[PET-MAD-S 1.6+D3(BJ) (machine-learned potential)] C₄H₈N₂O₄ in C2/m, under +3.6% shear between [100] and [010]: energy difference ΔE with respect to the unstrained lattice = 0.452 meV per atom, shear stress τ = 0.429 GPa
[GGA-PBEsol] Mg₃InTe₄ in Cmmm: formation energy = -0.67 eV per atom
[LDA] Sr₃Cd₂P₄ in C2/m (remark: without LO-TO splitting): highest phonon wavenumber at q = 0 (without LO–TO splitting) = 397 cm^-1
[GGA-PBEsol] Co₃FeNi₄ in Cm: magnetic moment = 1.24 μB per atom
[SCAN] FeNiTi2O6 in R3 (remark: doubtful: it includes the strain energy of another functional's geometry): formation energy = -2.61 eV per atom
[rVV10] CClP in I4mm: elastic constant C11 = 5.25 GPa, elastic constant C12 = 7.27 GPa, elastic constant C13 = 2.27 GPa, elastic constant C33 = 18.09 GPa, elastic constant C44 = -1.84 GPa
[AM05] La₄O₃ in I4/mmm, +1% equibiaxial strain in (001): calculated VBM–CBM gap = 0.00 eV
[r²SCAN] Sr₂TeSe₂ in I4/mmm, at 4 gigapascals: calculated VBM–CBM gap = 1.14 eV
[M05-2X] Rb2PbCl4 in C2/m: calculated E_g (direct) = 6.967 eV
[AM05] AsAl₃N₃Sb in Cm: electronic DOS in a window of about ±0.2 eV centered on the Fermi energy = 0.053 states/eV per atom
[SevenNet-0 (machine-learned potential)] PbPd₆Bi in P4/mmm: volume = 17.7 Å3/atom
[PET-OMat-S (machine-learned potential)] LaMgGa in P6₃/mmc: volume = 25.7 Å3/atom [expt.: LaMgGa (P-62m): volume 25.56 Å³/atom (diffraction)]
[HSE06] Sr₄PdAg₃ in R3̄m: volume = 29.8 Å3/atom
[PBEsol+D3(BJ)] Ge₂N₂O in Cmc2₁, +1.5% strain applied along the [100] axis: calculated VBM–CBM gap = 2.80 eV
[PBEsol+SOC] Ge₂TeSe₆ in P3̄1m: electronic DOS in a window of about ±0.2 eV centered on the Fermi energy = 0.169 states/eV per atom
[r²SCAN] Co4PtNi4 in I4/mmm, +1.2% uniaxial strain along [100]: magnetic moment = 1.18 μB per atom
[GGA-PBEsol] FePdSb in P4/nmm, spin-parallel state: volume = 16.3 Å3/atom
[rev-vdW-DF2] WMoS₂Se₂ in P6̄m2: electron band mass = 0.64 mₑ
[GGA-PBEsol] MoCo₃ in I4/mmm: magnetic moment = 0.40 μB per atom
[GGA-PBEsol] Co₄Pd in I4/mmm, -1.5% equibiaxial strain in (100): lattice parameter c = 17.01 Å, theoretical density = 10.17 g/cc, mean nearest-neighbour (NN) spacing = 2.417 Å, minimum first-shell coordination distance d_min of Co = 2.390 Å, d_max from Co to its first coordination shell = 2.611 Å, ε_⊥ (normal to the (100) plane) = 1.176 %
[GGA-PBEsol] FeCo₂Al in P4/mmm, fixed FeCo₂Sn cell: calculated VBM–CBM gap = 0.00 eV
[MS2] W₃GaC₂ in P6₃/mmc: electronic DOS in a window of about ±0.4 eV centered on the Fermi energy = 0.605 states/eV per atom
[MACE-MPA-0 (machine-learned potential)] Sc6Mn3AlGa2C3 in C2/m, -2.4% uniaxial strain along [100]: volume = 15.2 Å3/atom
[r²SCAN] LuTaO₄ in I4₁/amd: directionally averaged hole effective mass (harmonic mean) = 1.602 mₑ, median of the optical transition energies = 9.202 eV